Relaxed structures from a DFT study of Fe on Sn's site in SnO2 (P42/mnm)

They can include metastable forms and reference structures, such as a clean host or a free molecule. Learned potentials proposed many of the starting structures, and made any amorphous part.

A periodic cell (FeO48Sn23, atomic moments summing to 1.9 μB), relaxed in r2SCAN with forces of up to 0.12 eV/Å left:
72
Lattice="9.5187 0 0 0 9.5187 0 0 0 9.6027" pbc="T T T"
Sn 4.76 4.76 -0.001
O 8.161 8.159 -0.001
O 8.642 0.876 1.478
O 0.88 8.642 1.481
O 3.818 0.91 1.597
Sn 2.342 2.341 1.591
Sn 7.166 2.353 1.579
O 0.912 3.82 1.597
O 5.691 3.829 1.591
O 3.829 5.689 1.591
O 8.608 5.699 1.597
Sn 2.355 7.165 1.578
Sn 7.179 7.178 1.592
O 5.701 8.608 1.596
Sn 0.001 0.001 3.162
Sn 4.76 0 3.195
O 6.244 1.434 3.187
O 1.45 1.452 3.209
O 3.299 3.298 3.182
O 8.087 3.275 3.187
Sn 0.001 4.759 3.196
Sn 4.761 4.759 3.188
O 1.434 6.244 3.186
O 6.221 6.221 3.183
O 3.277 8.084 3.187
O 8.069 8.069 3.211
O 3.853 0.937 4.8
O 8.602 0.917 4.801
Sn 2.393 2.392 4.799
Sn 7.149 2.37 4.799
O 5.689 3.831 4.8
O 0.939 3.853 4.8
O 3.832 5.687 4.799
O 8.582 5.666 4.8
Sn 2.372 7.148 4.8
Sn 7.128 7.127 4.8
O 0.919 8.602 4.8
O 5.667 8.582 4.8
Sn 0.001 0.002 6.44
Sn 4.76 0 6.404
O 6.243 1.435 6.412
O 1.452 1.451 6.389
O 3.299 3.297 6.417
O 8.085 3.276 6.412
Sn 0.001 4.759 6.404
Sn 4.761 4.76 6.411
O 1.434 6.243 6.413
O 6.222 6.221 6.418
O 3.277 8.084 6.412
O 8.071 8.068 6.389
O 3.819 0.91 8.003
Sn 2.342 2.341 8.008
Sn 7.165 2.354 8.021
O 0.912 3.819 8.003
O 5.69 3.83 8.009
O 3.829 5.689 8.009
O 8.608 5.699 8.003
Sn 2.355 7.165 8.022
Sn 7.179 7.178 8.008
O 5.701 8.608 8.003
O 8.639 0.879 8.119
O 0.88 8.641 8.119
Fe 0.004 0.001 9.6
Sn 4.76 0.001 9.601
O 1.358 1.359 9.602
O 6.19 1.469 9.601
O 3.267 3.265 9.601
O 8.052 3.328 9.601
Sn 0.001 4.759 9.601
O 1.468 6.19 9.601
O 6.253 6.253 9.601
O 3.332 8.05 9.601

A periodic cell (FeO48Sn23, atomic moments summing to 3.9 μB), relaxed in r2SCAN with forces of up to 0.21 eV/Å left:
72
Lattice="9.5187 0 0 0 9.5187 0 0 0 9.6027" pbc="T T T"
O 6.194 1.468 0.005
O 8.052 3.327 0.005
O 6.228 6.227 -0.001
O 0.857 8.661 1.437
O 3.833 0.923 1.596
O 8.6 0.921 1.554
Sn 2.351 2.353 1.589
Sn 7.155 2.366 1.599
O 0.916 3.829 1.603
O 5.689 3.831 1.6
O 3.833 5.687 1.598
O 8.597 5.688 1.596
Sn 2.364 7.155 1.565
Sn 7.166 7.167 1.588
O 5.69 8.604 1.603
Sn 4.756 0.008 3.197
Sn 9.496 0.024 3.167
O 1.458 1.439 3.204
O 6.225 1.453 3.212
O 3.3 3.296 3.188
O 8.067 3.295 3.212
Sn 4.763 4.756 3.197
Sn 9.512 4.763 3.196
O 6.224 6.219 3.188
O 1.425 6.254 3.167
O 3.265 8.096 3.166
O 8.08 8.062 3.203
O 3.847 0.933 4.807
O 8.602 0.917 4.821
Sn 2.384 2.383 4.8
Sn 7.149 2.37 4.821
O 0.933 3.845 4.792
O 5.69 3.83 4.811
O 3.831 5.69 4.79
O 8.588 5.673 4.807
Sn 2.371 7.149 4.778
Sn 7.137 7.135 4.799
O 0.917 8.601 4.779
O 5.675 8.586 4.793
O 6.256 1.423 6.433
O 1.439 1.456 6.396
O 3.297 3.3 6.411
O 8.096 3.264 6.433
Sn 0.009 4.755 6.403
Sn 4.756 4.764 6.405
O 1.454 6.223 6.386
O 6.221 6.223 6.412
O 3.296 8.067 6.387
O 8.062 8.08 6.397
Sn 0.026 9.494 6.432
Sn 4.764 9.511 6.403
O 3.83 0.915 7.997
Sn 2.356 2.351 8.011
Sn 7.156 2.364 8.036
O 0.924 3.832 8.004
O 5.689 3.83 8
O 3.83 5.689 8
O 8.606 5.691 7.997
Sn 2.366 7.154 7.998
Sn 7.168 7.164 8.013
O 0.92 8.598 8.046
O 5.688 8.595 8.003
O 8.662 0.856 8.162
Fe 0 -0.001 9.601
Sn 4.76 0 9.601
O 1.416 1.414 9.601
O 3.292 3.291 9.601
Sn 0.001 4.76 9.602
Sn 4.76 4.759 9.599
O 1.47 6.193 9.595
O 3.326 8.05 9.595
O 8.106 8.107 9.601

A periodic cell (FeO48Sn23, charge +2), relaxed in r2SCAN with forces of up to 0.25 eV/Å left:
72
Lattice="9.5187 0 0 0 9.5187 0 0 0 9.6027" pbc="T T T"
O 6.205 1.46 0
O 8.06 3.314 0
O 8.661 0.858 1.425
O 0.864 8.657 1.433
O 3.807 0.905 1.591
Sn 2.354 2.357 1.603
Sn 7.147 2.372 1.579
O 0.907 3.813 1.591
O 5.685 3.836 1.59
O 3.834 5.685 1.589
O 8.614 5.711 1.591
Sn 2.369 7.15 1.58
Sn 7.164 7.167 1.602
O 5.706 8.613 1.591
O 1.444 1.446 3.197
O 6.26 1.422 3.178
O 3.297 3.298 3.186
O 8.098 3.259 3.178
Sn 0.003 4.761 3.198
Sn 4.759 4.761 3.196
O 6.222 6.224 3.186
O 1.426 6.258 3.181
O 3.262 8.093 3.181
O 8.074 8.075 3.197
Sn 0.005 9.514 3.174
Sn 4.759 9.517 3.197
O 3.855 0.94 4.799
O 8.603 0.917 4.797
Sn 2.389 2.388 4.8
Sn 7.147 2.372 4.8
O 5.69 3.83 4.798
O 0.941 3.854 4.801
O 3.831 5.689 4.802
O 8.579 5.664 4.799
Sn 2.373 7.146 4.8
Sn 7.131 7.131 4.8
O 0.918 8.602 4.801
O 5.665 8.579 4.801
Sn 4.761 0.002 6.402
Sn 9.515 0.005 6.424
O 1.447 1.444 6.403
O 6.258 1.426 6.419
O 3.299 3.296 6.414
O 8.094 3.261 6.419
Sn 4.763 4.758 6.405
Sn 9.517 4.758 6.402
O 6.224 6.222 6.414
O 1.422 6.259 6.422
O 3.26 8.097 6.422
O 8.077 8.073 6.402
O 3.813 0.906 8.009
Sn 2.358 2.354 7.998
Sn 7.152 2.367 8.02
O 0.906 3.807 8.009
O 5.687 3.833 8.012
O 3.836 5.683 8.01
O 8.613 5.705 8.009
Sn 2.373 7.146 8.02
Sn 7.167 7.164 7.998
O 5.712 8.614 8.008
O 8.657 0.862 8.164
O 0.861 8.66 8.173
Fe 0.004 0.001 9.599
Sn 4.76 0 9.601
O 1.33 1.33 9.601
O 3.26 3.259 9.602
Sn 0.001 4.76 9.601
Sn 4.761 4.76 9.601
O 1.46 6.204 9.6
O 6.26 6.26 9.601
O 3.316 8.058 9.599
O 8.189 8.188 9.6

A periodic cell (FeO48Sn23, charge +2, atomic moments summing to 3.8 μB), relaxed in r2SCAN with forces of up to 0.19 eV/Å left:
72
Lattice="9.5187 0 0 0 9.5187 0 0 0 9.6027" pbc="T T T"
O 8.655 0.865 1.418
O 0.866 8.654 1.421
O 3.82 0.913 1.594
Sn 2.356 2.355 1.596
Sn 7.144 2.376 1.579
O 0.915 3.821 1.593
O 5.684 3.836 1.594
O 3.837 5.682 1.594
O 8.607 5.699 1.593
Sn 2.377 7.143 1.579
Sn 7.165 7.164 1.596
O 5.699 8.605 1.593
Sn 0 0.001 3.172
Sn 4.761 0 3.195
O 1.439 1.441 3.192
O 6.266 1.419 3.179
O 3.295 3.293 3.188
O 8.101 3.254 3.179
Sn 0.001 4.759 3.195
Sn 4.761 4.759 3.198
O 6.227 6.226 3.188
O 1.421 6.263 3.178
O 3.256 8.098 3.178
O 8.079 8.081 3.192
O 3.853 0.938 4.8
O 8.605 0.914 4.801
Sn 2.385 2.384 4.8
Sn 7.151 2.369 4.8
O 5.692 3.828 4.8
O 0.939 3.852 4.8
O 3.829 5.691 4.8
O 8.581 5.666 4.8
Sn 2.37 7.15 4.8
Sn 7.136 7.135 4.8
O 0.915 8.604 4.798
O 5.667 8.581 4.8
Sn 0.002 -0.001 6.427
Sn 4.76 0 6.404
O 1.442 1.438 6.408
O 6.264 1.421 6.421
O 3.294 3.294 6.412
O 8.099 3.255 6.421
Sn 0.001 4.76 6.404
Sn 4.76 4.76 6.402
O 6.226 6.226 6.412
O 1.42 6.265 6.421
O 3.255 8.1 6.421
O 8.082 8.078 6.408
O 3.821 0.913 8.007
Sn 2.356 2.355 8.004
Sn 7.143 2.376 8.021
O 0.914 3.819 8.006
O 5.683 3.836 8.005
O 3.837 5.683 8.005
O 8.606 5.698 8.007
Sn 2.377 7.143 8.02
Sn 7.165 7.164 8.004
O 5.7 8.606 8.006
O 8.655 0.864 8.178
O 0.866 8.654 8.181
Fe 0.001 0 9.601
Sn 4.76 0 9.601
O 1.359 1.359 9.601
O 6.197 1.469 9.601
O 3.269 3.268 9.601
O 8.051 3.322 9.601
Sn 0.001 4.759 9.601
Sn 4.761 4.759 9.601
O 1.47 6.196 9.601
O 6.251 6.251 9.601
O 3.323 8.05 9.601
O 8.161 8.16 9.601

A periodic cell (FeO48Sn23, charge -4), relaxed in r2SCAN with forces of up to 0.25 eV/Å left:
72
Lattice="9.5187 0 0 0 9.5187 0 0 0 9.6027" pbc="T T T"
Sn 4.757 0.011 0
Fe 9.516 0.01 0
O 1.403 1.428 0
O 6.171 1.487 0
O 3.294 3.306 0
O 8.045 3.35 0
Sn 4.756 4.771 0
Sn 9.516 4.77 0
O 1.469 6.189 0.001
O 6.218 6.237 0
O 3.342 8.054 0.001
O 8.11 8.114 0
O 0.908 8.627 1.546
O 3.826 0.928 1.606
O 8.598 0.912 1.556
Sn 2.322 2.337 1.569
Sn 7.183 2.342 1.588
O 0.918 3.844 1.603
O 5.701 3.828 1.595
O 3.811 5.713 1.601
O 8.595 5.697 1.607
Sn 2.329 7.199 1.588
Sn 7.191 7.206 1.569
O 5.687 8.613 1.603
Sn 9.517 0.01 3.14
Sn 4.756 0.012 3.199
O 1.453 1.47 3.224
O 6.208 1.462 3.205
O 3.298 3.309 3.174
O 8.07 3.313 3.204
Sn 4.757 4.77 3.182
Sn 9.515 4.771 3.199
O 1.441 6.229 3.205
O 6.215 6.231 3.173
O 3.301 8.083 3.205
O 8.062 8.066 3.226
O 8.594 0.928 4.802
O 3.843 0.95 4.804
Sn 2.393 2.409 4.801
Sn 7.148 2.379 4.801
O 5.688 3.844 4.799
O 0.94 3.862 4.799
O 3.826 5.698 4.804
O 8.571 5.677 4.804
Sn 7.118 7.131 4.802
Sn 2.365 7.162 4.802
O 0.918 8.613 4.801
O 5.668 8.59 4.799
Sn 4.756 0.012 6.404
O 1.452 1.472 6.378
O 6.209 1.461 6.398
O 3.298 3.309 6.429
O 8.072 3.311 6.399
Sn 4.756 4.77 6.422
Sn 9.516 4.77 6.405
O 1.442 6.229 6.4
O 6.214 6.232 6.43
O 3.302 8.081 6.399
O 8.061 8.067 6.377
Sn 9.515 0.012 6.463
O 3.827 0.93 8.001
Sn 2.322 2.336 8.034
Sn 7.184 2.341 8.015
O 0.917 3.843 7.996
O 5.702 3.827 8.004
O 3.811 5.712 8.008
O 8.593 5.696 8.001
Sn 2.33 7.198 8.015
Sn 7.191 7.205 8.034
O 5.688 8.613 7.996
O 8.601 0.91 8.055
O 0.911 8.627 8.051

A periodic cell (FeO48Sn23, charge -4, atomic moments summing to 3.9 μB), relaxed in r2SCAN with forces of up to 0.14 eV/Å left:
72
Lattice="9.5187 0 0 0 9.5187 0 0 0 9.6027" pbc="T T T"
O 1.473 6.181 -0.001
O 3.83 0.919 1.606
O 8.584 0.934 1.629
Sn 2.347 2.346 1.577
Sn 7.171 2.348 1.595
O 0.921 3.83 1.601
O 5.699 3.821 1.596
O 3.821 5.697 1.601
O 8.599 5.688 1.606
Sn 2.349 7.171 1.595
Sn 7.174 7.173 1.577
O 0.937 8.584 1.626
O 5.691 8.599 1.601
Sn 0.001 0 3.159
Sn 4.76 0 3.199
O 1.462 1.462 3.217
O 6.188 1.468 3.21
O 3.304 3.302 3.181
O 8.053 3.33 3.21
Sn 0.001 4.76 3.199
Sn 4.76 4.759 3.187
O 1.468 6.188 3.21
O 6.216 6.216 3.181
O 3.333 8.05 3.21
O 8.059 8.057 3.216
O 3.832 0.927 4.802
O 8.595 0.924 4.802
Sn 2.391 2.39 4.8
Sn 7.146 2.373 4.8
O 0.929 3.832 4.798
O 5.686 3.835 4.797
O 3.834 5.684 4.802
O 8.592 5.687 4.802
Sn 2.374 7.146 4.8
Sn 7.129 7.128 4.8
O 0.926 8.595 4.797
O 5.689 8.592 4.798
Sn 0.001 0 6.44
Sn 4.76 0 6.401
O 1.462 1.462 6.383
O 6.188 1.468 6.389
O 3.304 3.302 6.419
O 8.053 3.331 6.389
Sn 0.001 4.76 6.401
Sn 4.76 4.759 6.413
O 1.468 6.189 6.389
O 6.217 6.216 6.419
O 3.332 8.051 6.389
O 8.059 8.057 6.383
O 3.83 0.919 7.998
O 8.584 0.934 7.973
Sn 2.347 2.346 8.023
Sn 7.171 2.348 8.005
O 0.921 3.83 7.994
O 5.699 3.821 7.999
O 3.822 5.697 8.003
O 8.599 5.689 7.998
Sn 2.349 7.171 8.004
Sn 7.174 7.173 8.023
O 0.936 8.584 7.97
O 5.69 8.599 7.994
Fe 0.001 0 9.601
Sn 4.76 0 9.601
O 1.45 1.45 9.601
O 6.181 1.473 9.601
O 3.311 3.309 9.601
O 8.048 3.338 9.6
Sn 0.001 4.76 9.601
Sn 4.76 4.76 9.601
O 6.21 6.209 9.601
O 3.34 8.046 9.602
O 8.071 8.069 9.601

A periodic cell (FeO48Sn23, charge -1, atomic moments summing to 4.8 μB), relaxed in r2SCAN with forces of up to 0.21 eV/Å left:
72
Lattice="9.5187 0 0 0 9.5187 0 0 0 9.6027" pbc="T T T"
O 3.834 0.917 1.601
O 8.608 0.912 1.564
Sn 2.355 2.354 1.58
Sn 7.166 2.354 1.593
O 0.918 3.833 1.601
O 5.693 3.826 1.601
O 3.828 5.692 1.601
O 8.603 5.686 1.601
Sn 2.355 7.165 1.594
Sn 7.165 7.164 1.58
O 0.913 8.606 1.564
O 5.687 8.602 1.601
Sn 0.001 0 3.164
Sn 4.76 0 3.198
O 1.459 1.458 3.207
O 6.215 1.456 3.202
O 3.299 3.298 3.186
O 8.064 3.305 3.202
Sn 0.001 4.759 3.198
Sn 4.76 4.759 3.19
O 1.457 6.213 3.203
O 6.222 6.221 3.186
O 3.306 8.063 3.203
O 8.062 8.06 3.207
O 3.842 0.928 4.8
O 8.601 0.918 4.8
Sn 2.386 2.385 4.8
Sn 7.147 2.373 4.8
O 0.929 3.841 4.8
O 5.683 3.836 4.8
O 3.837 5.683 4.8
O 8.592 5.678 4.8
Sn 2.373 7.146 4.8
Sn 7.135 7.133 4.8
O 0.919 8.6 4.801
O 5.679 8.591 4.8
Sn 0.001 0 6.437
Sn 4.76 0 6.401
O 1.459 1.458 6.393
O 6.214 1.456 6.397
O 3.299 3.298 6.413
O 8.064 3.306 6.397
Sn 0.001 4.759 6.401
Sn 4.76 4.76 6.41
O 1.457 6.213 6.397
O 6.221 6.221 6.413
O 3.306 8.063 6.398
O 8.061 8.061 6.393
O 3.834 0.917 7.998
O 8.607 0.912 8.036
Sn 2.355 2.355 8.02
Sn 7.166 2.354 8.006
O 0.918 3.833 7.998
O 5.693 3.827 7.998
O 3.828 5.692 7.999
O 8.603 5.686 7.998
Sn 2.355 7.165 8.007
Sn 7.165 7.164 8.02
O 0.913 8.607 8.037
O 5.687 8.602 7.998
Fe 0.001 0 9.602
Sn 4.76 0 9.601
O 1.436 1.435 9.601
O 6.191 1.473 9.601
O 3.305 3.304 9.601
O 8.046 3.329 9.601
Sn 0.001 4.76 9.601
Sn 4.76 4.759 9.601
O 1.474 6.19 9.601
O 6.215 6.214 9.601
O 3.329 8.046 9.601
O 8.084 8.084 9.601

A periodic cell (FeO48Sn23, charge +1, atomic moments summing to 2.9 μB), relaxed in r2SCAN:
72
Lattice="9.5187 0 0 0 9.5187 0 0 0 9.6027" pbc="T T T"
O 8.651 0.868 1.433
O 0.87 8.651 1.436
O 3.82 0.914 1.595
Sn 2.355 2.354 1.598
Sn 7.144 2.376 1.576
O 0.916 3.82 1.595
O 5.684 3.836 1.594
O 3.837 5.682 1.594
O 8.605 5.699 1.595
Sn 2.377 7.143 1.577
Sn 7.165 7.165 1.599
O 5.699 8.604 1.595
Sn 0.001 0 3.174
Sn 4.761 0 3.194
O 1.44 1.441 3.197
O 6.261 1.423 3.179
O 3.297 3.296 3.189
O 8.097 3.259 3.179
Sn 0.001 4.759 3.194
Sn 4.76 4.76 3.198
O 6.223 6.223 3.19
O 1.425 6.258 3.179
O 3.262 8.094 3.179
O 8.079 8.08 3.197
O 3.852 0.937 4.799
O 8.602 0.917 4.801
Sn 2.388 2.386 4.8
Sn 7.15 2.37 4.8
O 5.692 3.828 4.8
O 0.938 3.851 4.8
O 3.828 5.691 4.8
O 8.583 5.668 4.799
Sn 2.371 7.149 4.8
Sn 7.133 7.132 4.8
O 0.918 8.602 4.799
O 5.669 8.582 4.8
Sn 0.001 0 6.426
Sn 4.76 0 6.405
O 1.442 1.439 6.402
O 6.259 1.425 6.421
O 3.297 3.296 6.41
O 8.095 3.261 6.421
Sn 0.001 4.76 6.405
Sn 4.761 4.759 6.402
O 6.224 6.223 6.41
O 1.424 6.26 6.42
O 3.26 8.095 6.42
O 8.081 8.078 6.403
O 3.821 0.914 8.005
Sn 2.355 2.354 8.001
Sn 7.144 2.376 8.024
O 0.915 3.82 8.004
O 5.684 3.836 8.006
O 3.836 5.683 8.006
O 8.605 5.698 8.005
Sn 2.377 7.143 8.023
Sn 7.166 7.164 8.002
O 5.7 8.605 8.004
O 8.651 0.868 8.164
O 0.869 8.651 8.167
Fe 0.001 0 9.601
Sn 4.76 0 9.601
O 1.365 1.365 9.601
O 6.195 1.468 9.601
O 3.269 3.267 9.601
O 8.052 3.324 9.601
Sn 0.001 4.76 9.601
Sn 4.76 4.759 9.601
O 1.468 6.195 9.601
O 6.252 6.251 9.601
O 3.325 8.051 9.601
O 8.155 8.153 9.601

A periodic cell (FeO48Sn23, charge +1, net moment 3 μB), relaxed in HSE06 with forces of up to 0.11 eV/Å left:
72
Lattice="9.5187 0 0 0 9.5187 0 0 0 9.6027" pbc="T T T"
O 8.656 0.864 1.439
O 0.865 8.655 1.441
O 3.824 0.912 1.595
Sn 2.356 2.355 1.6
Sn 7.141 2.378 1.579
O 0.913 3.824 1.595
O 5.68 3.84 1.592
O 3.841 5.679 1.592
O 8.608 5.695 1.595
Sn 2.379 7.141 1.579
Sn 7.165 7.164 1.6
O 5.696 8.607 1.595
Sn 0.001 0 3.178
Sn 4.76 0 3.195
O 1.442 1.443 3.196
O 6.26 1.429 3.179
O 3.294 3.293 3.192
O 8.091 3.259 3.179
Sn 0.001 4.759 3.196
Sn 4.76 4.759 3.196
O 6.227 6.226 3.192
O 1.431 6.259 3.179
O 3.261 8.088 3.179
O 8.077 8.077 3.196
O 3.852 0.933 4.8
O 8.604 0.915 4.8
Sn 2.384 2.384 4.8
Sn 7.149 2.371 4.8
O 5.688 3.832 4.8
O 0.934 3.852 4.8
O 3.833 5.687 4.8
O 8.587 5.667 4.8
Sn 2.372 7.148 4.8
Sn 7.136 7.135 4.8
O 0.917 8.603 4.799
O 5.668 8.586 4.8
Sn 0.001 0 6.421
Sn 4.76 0 6.404
O 1.444 1.441 6.404
O 6.259 1.43 6.42
O 3.294 3.293 6.408
O 8.09 3.26 6.42
Sn 0.001 4.759 6.404
Sn 4.761 4.759 6.404
O 6.227 6.226 6.408
O 1.43 6.26 6.42
O 3.26 8.09 6.42
O 8.079 8.076 6.404
O 3.825 0.912 8.004
Sn 2.356 2.355 8
Sn 7.141 2.378 8.02
O 0.913 3.823 8.004
O 5.68 3.84 8.008
O 3.84 5.679 8.007
O 8.607 5.695 8.004
Sn 2.379 7.141 8.021
Sn 7.165 7.164 8
O 5.697 8.607 8.004
O 8.655 0.864 8.158
O 0.865 8.655 8.161
Fe 0.001 0 9.601
Sn 4.76 0 9.601
O 1.367 1.366 9.601
O 6.201 1.472 9.601
O 3.264 3.262 9.601
O 8.048 3.318 9.601
Sn 0.001 4.759 9.601
Sn 4.76 4.759 9.601
O 1.472 6.2 9.601
O 6.257 6.256 9.601
O 3.32 8.047 9.601
O 8.154 8.152 9.601

A periodic cell (FeO48Sn23, net moment 2 μB), relaxed in HSE06:
72
Lattice="9.5187 0 0 0 9.5187 0 0 0 9.6027" pbc="T T T"
Sn 4.76 4.76 -0.001
O 8.159 8.157 -0.001
O 8.644 0.874 1.478
O 0.878 8.644 1.481
O 3.82 0.909 1.597
Sn 2.342 2.341 1.591
Sn 7.166 2.353 1.579
O 0.911 3.821 1.597
O 5.689 3.831 1.591
O 3.831 5.688 1.591
O 8.61 5.697 1.597
Sn 2.355 7.165 1.578
Sn 7.179 7.178 1.592
O 5.699 8.61 1.597
Sn 0.001 0.001 3.162
Sn 4.761 0 3.195
O 6.246 1.436 3.187
O 1.452 1.454 3.209
O 3.297 3.296 3.182
O 8.085 3.273 3.187
Sn 0.001 4.759 3.196
Sn 4.761 4.759 3.188
O 1.436 6.246 3.186
O 6.223 6.223 3.183
O 3.275 8.082 3.187
O 8.067 8.067 3.211
O 3.855 0.935 4.799
O 8.604 0.915 4.801
Sn 2.393 2.392 4.799
Sn 7.149 2.37 4.799
O 5.687 3.833 4.8
O 0.937 3.855 4.8
O 3.833 5.685 4.799
O 8.584 5.664 4.8
Sn 2.372 7.148 4.8
Sn 7.128 7.127 4.8
O 0.917 8.604 4.8
O 5.665 8.584 4.8
Sn 0.001 0.002 6.44
Sn 4.76 0 6.404
O 6.245 1.437 6.412
O 1.454 1.453 6.389
O 3.297 3.296 6.417
O 8.083 3.274 6.412
Sn 0.001 4.759 6.404
Sn 4.761 4.76 6.411
O 1.436 6.245 6.413
O 6.224 6.224 6.418
O 3.275 8.082 6.412
O 8.069 8.066 6.389
O 3.821 0.908 8.003
Sn 2.342 2.34 8.008
Sn 7.165 2.354 8.021
O 0.911 3.821 8.003
O 5.688 3.832 8.009
O 3.831 5.687 8.009
O 8.61 5.697 8.003
Sn 2.354 7.165 8.022
Sn 7.179 7.178 8.008
O 5.7 8.61 8.004
O 8.641 0.877 8.119
O 0.879 8.643 8.119
Fe 0.004 0.001 9.6
Sn 4.76 0.001 9.601
O 1.36 1.361 9.602
O 6.192 1.471 9.601
O 3.265 3.263 9.601
O 8.05 3.326 9.601
Sn 0.001 4.759 9.601
O 1.471 6.192 9.601
O 6.255 6.255 9.601
O 3.329 8.047 9.601

A periodic cell (FeO48Sn23, charge -1, net moment 5 μB), relaxed in HSE06:
72
Lattice="9.5187 0 0 0 9.5187 0 0 0 9.6027" pbc="T T T"
O 3.837 0.916 1.601
O 8.604 0.916 1.579
Sn 2.357 2.356 1.584
Sn 7.165 2.354 1.594
O 0.916 3.836 1.602
O 5.689 3.83 1.6
O 3.831 5.688 1.6
O 8.604 5.683 1.601
Sn 2.356 7.164 1.594
Sn 7.164 7.163 1.584
O 0.917 8.603 1.58
O 5.684 8.603 1.602
Sn 0.001 0 3.167
Sn 4.76 0 3.199
O 1.462 1.46 3.208
O 6.215 1.458 3.203
O 3.298 3.298 3.189
O 8.062 3.305 3.203
Sn 0.001 4.759 3.199
Sn 4.76 4.759 3.191
O 1.459 6.214 3.203
O 6.222 6.221 3.19
O 3.306 8.061 3.203
O 8.059 8.058 3.208
O 3.843 0.924 4.8
O 8.601 0.918 4.8
Sn 2.386 2.385 4.8
Sn 7.147 2.373 4.8
O 0.925 3.842 4.8
O 5.682 3.838 4.8
O 3.839 5.681 4.8
O 8.595 5.677 4.8
Sn 2.374 7.146 4.8
Sn 7.135 7.134 4.8
O 0.919 8.6 4.8
O 5.678 8.594 4.8
Sn 0.001 0 6.433
Sn 4.76 0 6.401
O 1.461 1.461 6.392
O 6.215 1.458 6.397
O 3.298 3.298 6.41
O 8.062 3.305 6.397
Sn 0.001 4.759 6.401
Sn 4.76 4.759 6.409
O 1.459 6.214 6.397
O 6.222 6.221 6.41
O 3.305 8.061 6.397
O 8.059 8.058 6.392
O 3.837 0.915 7.998
O 8.604 0.916 8.02
Sn 2.357 2.356 8.016
Sn 7.165 2.355 8.006
O 0.916 3.836 7.998
O 5.689 3.83 7.999
O 3.831 5.689 7.999
O 8.604 5.683 7.998
Sn 2.356 7.164 8.006
Sn 7.164 7.163 8.016
O 0.916 8.603 8.02
O 5.684 8.603 7.998
Fe 0.001 0 9.601
Sn 4.76 0 9.601
O 1.449 1.448 9.601
O 6.197 1.471 9.601
O 3.302 3.302 9.601
O 8.049 3.323 9.601
Sn 0.001 4.759 9.601
Sn 4.76 4.759 9.601
O 1.472 6.196 9.601
O 6.218 6.217 9.601
O 3.324 8.048 9.601
O 8.071 8.07 9.601

A periodic cell (FeO48Sn23, charge +2), relaxed in HSE06 with forces of up to 0.11 eV/Å left:
72
Lattice="9.5187 0 0 0 9.5187 0 0 0 9.6027" pbc="T T T"
O 1.335 1.338 0.001
O 8.181 8.184 0.001
Sn 4.76 9.517 -0.001
O 8.652 0.868 1.464
O 0.875 8.645 1.471
O 3.826 0.917 1.592
Sn 2.355 2.356 1.601
Sn 7.15 2.369 1.579
O 0.917 3.827 1.593
O 5.683 3.837 1.589
O 3.836 5.684 1.588
O 8.603 5.693 1.592
Sn 2.367 7.152 1.583
Sn 7.164 7.165 1.601
O 5.693 8.602 1.593
Sn 4.762 0 3.198
O 6.25 1.436 3.18
O 1.445 1.452 3.199
O 3.296 3.296 3.189
O 8.084 3.269 3.18
Sn 0.001 4.758 3.198
Sn 4.758 4.761 3.195
O 1.434 6.249 3.182
O 6.224 6.224 3.189
O 3.27 8.086 3.183
O 8.068 8.074 3.199
Sn 0.006 9.514 3.166
O 3.851 0.934 4.799
O 8.605 0.915 4.795
Sn 2.389 2.388 4.8
Sn 7.148 2.372 4.801
O 5.688 3.832 4.799
O 0.936 3.851 4.801
O 3.833 5.687 4.801
O 8.585 5.668 4.799
Sn 2.373 7.146 4.8
Sn 7.132 7.131 4.801
O 0.917 8.603 4.8
O 5.668 8.584 4.8
Sn 9.516 0.003 6.428
O 1.45 1.445 6.402
O 6.251 1.432 6.418
O 3.296 3.295 6.412
O 8.088 3.269 6.418
Sn 0.002 4.76 6.401
Sn 4.761 4.758 6.405
O 1.436 6.25 6.419
O 6.225 6.224 6.413
O 3.27 8.084 6.419
O 8.075 8.069 6.402
Sn 4.76 9.518 6.401
O 3.824 0.911 8.008
Sn 2.356 2.353 7.999
Sn 7.153 2.366 8.017
O 0.913 3.821 8.007
O 5.686 3.834 8.011
O 3.838 5.682 8.01
O 8.608 5.696 8.008
Sn 2.37 7.149 8.019
Sn 7.166 7.164 7.999
O 5.699 8.607 8.007
O 8.646 0.874 8.128
O 0.867 8.653 8.136
Fe 0.004 0 9.598
O 6.204 1.464 9.6
O 3.257 3.258 9.601
O 8.056 3.316 9.6
Sn 0.003 4.76 9.601
Sn 4.76 4.759 9.601
O 1.468 6.202 9.601
O 6.261 6.263 9.601
O 3.317 8.052 9.601
